{"compound": "ordered Sc0.5In0.5N", "space_group": "P4/mmm, #123", "method": "GW (G₀W₀@LDA)", "computed Eg^dir [eV]": 1.693}
{"compound": "ordered Sc0.5Al0.5N", "space_group": "P4/mmm, #123", "system": "ε = +3.6% along [110], all other strain components zero", "method": "GW (G₀W₀@PBE)", "computed Eg^dir [eV]": 1.795}
{"compound": "tetragonal SrC2", "space_group": "I4/mmm", "method": "HSE06@PBE", "computed Eg^dir [eV]": 3.766}
{"compound": "layered RhLiO2", "method": "GW (G₀W₀@PBE)", "computed Eg^dir [eV]": 2.663}
{"compound": "AlGa2N3", "space_group": "P3m1, #156", "system": "+2% biaxial strain parallel to (0001)", "method": "PBE0@PBE", "computed Eg^dir [eV]": 4.013, "expt.": "AlGa2N3 (alloy, P63mc): band gap 4.09 eV (film, photoluminescence peak)"}
{"compound": "rock-salt MgS", "space_group": "Fm-3m", "method": "r2SCAN+D3(BJ)", "computed Eg^dir [eV]": 4.831}
{"compound": "cubic SrCl2", "system": "pressure: 1.5 GPa", "method": "HSE06@PBE", "computed Eg^dir [eV]": 6.817, "expt.": "SrCl2 (Fm-3m) at ambient pressure: band gap 7.5 eV"}
{"compound": "BeZnSe2", "space_group": "R3m", "system": "+1.5% biaxial strain in the (0001) plane, other dimensions held", "method": "GGA-PBEsol", "computed Eg^dir [eV]": 2.146}
{"compound": "perovskite KMgF3", "space_group": "Pm-3m", "method": "HSE", "computed Eg^dir [eV]": 9.834}
{"compound": "ordered Si0.5Sn0.5", "space_group": "P-6m2, #187", "system": "-2.4% biaxial (0001) strain at constant perpendicular cell length", "method": "r²SCAN", "computed Eg^dir [eV]": 0.694}
{"compound": "ZnK4As2", "space_group": "R-3m, #166", "system": "+1% biaxial strain parallel to (0001)", "method": "DFT-LDA", "computed Eg^dir [eV]": 0.908}
{"compound": "Janus SnSSe", "space_group": "P3m1, #156", "system": "+3% biaxial (0001) strain at constant perpendicular cell length", "method": "HSE", "computed Eg^dir [eV]": 1.484}
{"compound": "brucite (MgH2O2)", "system": "under uniaxial strain of +1% in the [11-20] direction", "method": "r²SCAN", "computed Eg^dir [eV]": 5.200}
{"compound": "Mg2CaP2", "space_group": "P-3m1, #164", "method": "DFT-LDA", "computed Eg^dir [eV]": 2.366}
{"compound": "magnesite (MgCO3)", "space_group": "R-3c", "system": "+1% biaxial strain in the (0001) plane", "method": "HSE06@PBE", "computed Eg^dir [eV]": 7.674}
{"compound": "wurtzite AlN", "space_group": "P6_3mc, #186", "system": "ε = -2.25% along [11-20], all other strain components zero", "method": "HSE", "computed Eg^dir [eV]": 5.813, "expt.": "unstrained AlN (wurtzite, P63mc): band gap 6.2 eV (300 K, direct)"}
{"compound": "diamond (C)", "system": "+1.6% biaxial (001) strain at constant perpendicular cell length", "method": "GW (G₀W₀@PBE)", "computed Eg^dir [eV]": 6.973, "expt.": "unstrained C (diamond, Fd-3m): smallest direct gap 7.3 eV (Γ25'v to Γ15c)"}
{"compound": "zincblende GaAs", "space_group": "F-43m, #216", "system": "pressure: 6 GPa", "method": "GW (G₀W₀@PBEsol)", "computed Eg^dir [eV]": 1.977, "expt.": "GaAs (sphalerite, F-43m) at ambient pressure: band gap 1.43 eV (at Γ)"}
{"compound": "HgH2", "space_group": "P42/mnm", "method": "GGA-PBEsol", "computed Eg^dir [eV]": 2.590}
{"compound": "ZnMg2O3", "space_group": "I4/mmm, #139", "system": "+1.5% biaxial strain parallel to (001)", "method": "HSE06@PBE", "computed Eg^dir [eV]": 4.939}
{"compound": "cubic BaF2", "space_group": "Fm-3m", "system": "at 4 GPa", "method": "r²SCAN", "computed Eg^dir [eV]": 7.725, "expt.": "BaF2 (Fm-3m) at ambient pressure: smallest direct gap 11.0 eV (far-UV reflectance)"}
{"compound": "AuCsBr3", "space_group": "I4/mmm, #139", "system": "constrained to the CsAuI3 lattice", "method": "r2SCAN+D4", "computed Eg^dir [eV]": 1.244, "expt.": "unstrained AuCsBr3 (distorted perovskite, I4/mmm): optical gap 1.6 eV (optical reflectivity)"}
{"compound": "BaMg2Sb2", "space_group": "P-3m1", "system": "-0.8% biaxial strain in the (0001) plane", "method": "PBE+D3", "computed Eg^dir [eV]": 1.570}
{"compound": "ordered Ge0.5Si0.5C", "space_group": "P-4m2, #115", "method": "WC", "computed Eg^dir [eV]": 1.775}
{"compound": "LiBeAs", "space_group": "P4/nmm", "method": "GGA-PBEsol", "computed Eg^dir [eV]": 1.273}
{"compound": "zinc-blende InP", "space_group": "F-43m", "system": "-1.5% uniaxial strain along [001]", "method": "revPBE", "computed Eg^dir [eV]": 0.356, "expt.": "unstrained InP (F-43m): band gap 1.42 eV"}
{"compound": "half-Heusler ScNiSb", "space_group": "F-43m", "system": "+1.2% uniaxial strain along [001]", "method": "WC", "computed Eg^dir [eV]": 1.277}
{"compound": "ordered Ga0.75Al0.25Sb", "space_group": "P-43m, #215", "method": "HSE06@PBE", "computed Eg^dir [eV]": 0.959}
{"compound": "PbFCl-type CaFCl", "method": "GW (G₀W₀@PBEsol)", "computed Eg^dir [eV]": 8.905}
{"compound": "tetragonal MgH2", "system": "under uniaxial strain of +0.5% in the [110] direction", "method": "GW (G₀W₀@PBE)", "computed Eg^dir [eV]": 6.694}
{"compound": "rocksalt CaTe", "space_group": "Fm-3m, #225", "method": "PW91", "computed Eg^dir [eV]": 2.624}
{"compound": "ceria (CeO2)", "space_group": "Fm-3m", "method": "MS2", "computed Eg^dir [eV]": 2.228, "expt.": "smallest direct gap 3.37 eV (fluorite, powder, diffuse reflectance)"}